DFT results

OsSb2 (Pnnm) by PBE -> volume 22.1 Å³ per atom [experimental value: volume 21.26 Å³/atom (diffraction)]